First-principles data

- W2TeO9 (Imma), Imma order with 67% unlike pairs: DFT (LDA) electron effective mass 0.50 mₑ
- As1 Br4 Li1 (C2/m, monoclinic): PBE+D3(BJ) heat of formation -1.0 eV per atom
- Mn2 Ti1 (P6₃/mmc, hexagonal): DFT (LDA) cell volume per atom 12 A^3/atom; vs expt.: volume 13.38 Å³/atom (diffraction)
- Ga3 N8 V3 (P6̄, hexagonal): PET-OMAD-S (machine-learned potential) G_VRH 41.41 GPa, E_VRH 114.2 GPa, elastic tensor component C11 208.2 GPa, elastic tensor component C12 136.1 GPa, elastic tensor component C13 113.7 GPa, elastic tensor component C33 277.1 GPa
- Na3Li3CdBr8 (C2/m), +0.75% biaxial strain in the (100) plane: DFT-PBEsol total energy per atom referenced to zero strain 0.351 meV per atom, average in-plane normal stress (+ tensile, − compressive) 0.300 GPa
- Hf1 O8 Si2 Sn1 (I4̄m2, tetragonal): DFT-PBE ε(0) 12
- Nb1 O4 Ru1 (Cmmm, orthorhombic): DFT-PBEsol lattice parameter a 6.491 Å, lattice parameter b 6.592 Å, lattice parameter c 3.093 Å, mass density 6.473 g/cm^3, mean nearest-neighbor separation 1.996 Å
- Cd1 O6 Ti2 Zn1 (R3, rhombohedral), under biaxial strain of +0.5% in the (0001) plane: DFT-PBEsol (remark: doubtful) directionally averaged hole effective mass (harmonic mean) 1.769 mₑ
- tetragonal bismuth oxide bromide, under biaxial strain of +1.6% in the (001) plane: PBE+D3(BJ) (remark: without LO-TO splitting) ω_max(Γ) 436 cm-1
- La1 Sc1 Si1 (I4/mmm, tetragonal): PET-OMAD-S (machine-learned potential) minimum optical phonon frequency ω_min at the Γ point (imaginary modes negative) 92.26 cm-1
- Ga1 P3 Ti2 (P6̄m2, hexagonal): DFT (LDA) heat of formation -0.7 eV per atom
- ordered Sc₀.₅In₀.₅N (Cm, monoclinic), uniaxial [010] strain of -2.25%, laterally clamped: BLYP computed electronic band gap 1.3 eV
- Be5 Pt1 (F4̄3m, cubic): CHGNet 0.3.0 (machine-learned potential) longitudinal sound velocity v_l (polycrystalline) 5.409 km s⁻¹, polycrystalline shear wave velocity 2.505 km s⁻¹, Debye temperature Θ_D from the average sound velocity 405.0 K
- Cu1 Pt1 (Pm3̄m, cubic): PET-OMat-S (machine-learned potential) relative energy vs. the Amm2 polymorph -135.5 meV per atom
- Al1 Cu2 In1 O4 (P3̄m1, trigonal), P = 1.5 GPa: DFT-PBE computed lowest direct bandgap 1.243 eV
- Pb4 S2 Se1 Te1 (Cmmm, orthorhombic), +2% [010] uniaxial strain: DFT-PBEsol total energy per atom referenced to zero strain 4.316 meV per atom, uniaxial stress σ (positive in tension) 2.378 GPa
- monoclinic niobium ditelluride, under biaxial strain of +1.6% in the (001) plane, other dimensions fixed: optB86b-vdW computed electronic band gap 0.0 eV; vs expt.: unstrained NbTe2 (C2/m): band gap 0 eV (a metal, no gap)
- KNaH2S2 (Pm), -1.5% biaxial strain in the (001) plane, other dimensions held: GW (G0W0 from LDA) computed electronic band gap 5.0 eV
- Bi2 Sb2 Se3 Te3 (R3m, rhombohedral), +1% [112̄0] uniaxial strain: PBE+D3(BJ) (remark: doubtful: the gap is so narrow that the bands may be inverted) electron effective mass 0.12 mₑ
- Ga2Al2SiO8 (Cm), +1.5% biaxial strain in the (001) plane: DFT-r2SCAN directionally averaged hole effective mass (harmonic mean) 3.535 mₑ, total energy per atom referenced to zero strain 5.195 meV per atom, average in-plane normal stress (+ tensile, − compressive) 5.763 GPa
- layered lithium niobite: DFT-PBEsol (remark: without LO-TO splitting) ω_max(Γ) 704 cm-1
- gallium selenide (GaSe), nanosheet: PBEsol+D3 ionization potential 5.8 eV
- In9 K1 Ni2 (P6/mmm, hexagonal), under biaxial strain of -2% in the (112̄0) plane: DFT-PBEsol computed electronic band gap 0.0 eV
- manganese metastannate (MnSnO₃) (R3c, rhombohedral): DFT-PBEsol lattice parameter a 5.373 Å, lattice parameter c 14.06 Å, mass density 6.283 g/cm^3, mean nearest-neighbor separation 2.059 Å